With r²SCAN, we obtain for LaNiSnSi in Cmcm an atomic volume of 20.8 Å³/atom.
With rVV10, we obtain for U2CuAuSn2 in P-3m1 (2 + 2 superlattice) a DOS within ~0.4 eV of EF of 1.309 states/eV per atom, a spin polarisation near the Fermi level of 38.79 % and a maximum spin magnetic moment on a single atom of 2.311 μB.
With HSE, we obtain for Ba2Mg2BiSbH2 in P4mm (1 + 1 superlattice) a hole effective mass (harmonic mean over directions) of 0.335 m_e.
With DFT-LDA, we obtain for ReWTe4 in P-6m2 (1 + 1 superlattice) a DOS within ~0.4 eV of EF of 0.568 states/eV per atom, a maximum spin magnetic moment on a single atom of 0.000 μB and a spin polarisation near the Fermi level of 2.14 %.
With r²SCAN, we obtain for MoPt2 in I4/mmm an atomic volume of 15.2 Å³/atom. When MoPt2 (Immm) is measured, the volume is 15.06 Å³/atom (diffraction).
With MACE-MPA-0 (machine-learned potential), we obtain for HfTiPd2Ni2Al2 in P-4m2 (1 + 1 superlattice) a formation energy per atom of -0.67 eV/atom.
With GGA-PBEsol, we obtain for Ba2Ag2In in Immm a DOS within ~0.4 eV of EF of 0.615 states/eV per atom.
With DFT-LDA, we obtain for Cd4Ag in I4/m a DOS within ~0.4 eV of EF of 0.349 states/eV per atom.
Calculations on rock-salt KCl in Fm-3m with r²SCAN yield a volumetric mass density of 1.987 g/cm^3, an average nearest-neighbor distance ⟨dNN⟩ of 3.147 angstrom, an a-axis length of 6.293 angstrom and an average distance from Cl to its 6 nearest neighbors of 3.147 angstrom. In the lab, KCl (Fm-3m) shows a density of 1.98 g/cm³ (cubic, 298 K) and a = 6.28 Å (298 K, x-ray diffraction).
With PET-OMat-S (machine-learned potential), we obtain for MoCoRhGa in P4/nmm (1 + 1 superlattice) an isotropic shear modulus μ (Hill approximation) of 51.73 GPa, a Young's modulus E in the Hill approximation of 143.1 GPa, a Poisson's ratio from the Hill-averaged bulk and shear moduli of 0.383, a polycrystalline P-wave velocity of 5.212 km s⁻¹, a vt (polycrystal) of 2.272 km s⁻¹ and a Debye temperature from elastic constants of 320.3 K.
Calculations on TaWAs2 in P21/c (2 + 2 superlattice) with MS-PBEl yield a DOS within ~0.4 eV of EF of 0.454 states/eV per atom.
With r²SCAN, we obtain for NaSmTe2 in R-3m an atomic volume of 33.4 Å³/atom.
Calculations on B19 TiAu martensite with r²SCAN yield a net magnetization of 0.57 μB/atom.
Calculations on HfZrO4 in P21 (2 + 2 superlattice) with HLE17 (remark: doubtful) yield a hole effective mass (harmonic mean over directions) of 2.815 m_e.
With PET-MAD-S 1.6 (machine-learned potential), we obtain for NbMoWAl in P4/mmm (1 + 1 superlattice) a bulk modulus of 196 GPa.
With HSE, we obtain for K2ScInO4 in P-3m1 (1 + 1 superlattice) a theoretical band-gap energy of 4.24 eV.
With N12, we obtain for Y10CP in R-3m (1 + 1 superlattice) (remark: doubtful: it includes the strain energy of another functional's geometry) a formation energy per atom of -0.25 eV/atom.
With GGA-PBEsol, we obtain for BaSrMgZnSi2 in Pmm2 (1 + 1 superlattice) (remark: doubtful) a refractive index n (λ = 589 nm) of 4.255.
Calculations on Ir3Rh3Sn2 in R-3m (2 + 2 superlattice) with r²SCAN yield a DOS within ~0.4 eV of EF of 0.966 states/eV per atom.
Calculations on CoCuF4 in Cmmm (1 + 1 superlattice) with r²SCAN yield an atomic volume of 11.3 Å³/atom.
With HSE, we obtain for Sr2MnZnO2Se2 in P3m1 (remark: doubtful: the result may have an error that comes from the set-up or the analysis) a photon energy at which the absorption coefficient reaches 10 μm⁻¹ of 4.439 eV.
Calculations on LaAuIn3 in I4mm with HSE yield a bulk modulus of 71 GPa.
With HSE, we obtain for InGaP2 in Cmmm (1 + 1 superlattice) an atomic volume of 24.2 Å³/atom.
Calculations on Pb2Sn2TeSSe2 in Cm (1 + 1 superlattice) with optB88-vdW (remark: doubtful) yield a hole effective mass (harmonic mean over directions) of 0.293 m_e.